First-principles data

## rhombohedral Al2Ba2Pt(11-20) slab (space group R-3m), thickness t = 4.3 Å
r2SCAN results
density of states within about 0.2 eV of the Fermi energy: 1.040 states/eV per atom

## hexagonal Ba3NSn (space group P63/mmc), neutral N monovacancy, 30 atoms per supercell, pure elements as reference
HSE06 results
remark: doubtful: it includes the strain energy of another functional's geometry
formation energy: -0.45 eV

## Rh8Ni (space group I4/mmm), (001) surface, 5.6 Å film
r2SCAN results
calculated energy gap: 0.00 eV

## rhombohedral Bi2PbPo4 (space group R-3m), neutral Bi self-interstitial, 28 atoms per supercell, pure elements as reference
OFR2 results
remark: doubtful: it includes the strain energy of another functional's geometry
formation energy: 1.61 eV

## Rb4GaI5 (space group I4)
SG4 results
remark: doubtful: it includes the strain energy of another functional's geometry
E_form: -1.28 eV/atom

## CaSn2Bi2 (space group Cmcm), (001) surface, 6.9 Å film
PBEsol results
electron work function: 3.77 eV

## tetragonal As3Ca2La4N2 (space group I4/mmm), neutral O interstitial, 33 atoms per supercell, pure elements as reference
r²SCAN+rVV10 results
formation energy: -3.30 eV

## monoclinic tin(II) selenide (SnSe) (space group P21/m), 2D sheet, number of layers: 1
LDA results
remark: doubtful: the cells may differ in a second way, such as a distortion that only some of them made, so their differences needn't come from the stated change
electron affinity χ: 3.77 eV
lab value: SnSe (orthorhombic (GeS-type, Pnma)): electron affinity 4.03 eV ((100) face, photoemission plus optical absorption)

## La6BiAs3Te2 (space group P-1)
HISS results
density of states within about 0.4 eV of the Fermi energy: 0.303 states/eV per atom

## Ca2Al2Se5 (space group P-3m1), Te substituting for Se (6-fold site), 1 in 20
PBEsol+D3(BJ) results
calculated largest energy gap near the Fermi level: 0.505 eV
calculated HOMO-LUMO gap: 0.505 eV

## trigonal Ge3NiPt2Ti3(11-20) slab (space group P3m1), thickness t = 6.2 Å
r²SCAN+rVV10 results
electron work function: 4.38 eV

## tetragonal CoTi2(001) slab (space group I4/mmm), thickness t = 9.5 Å
BEEF-vdW results
remark: doubtful
electron work function: 4.02 eV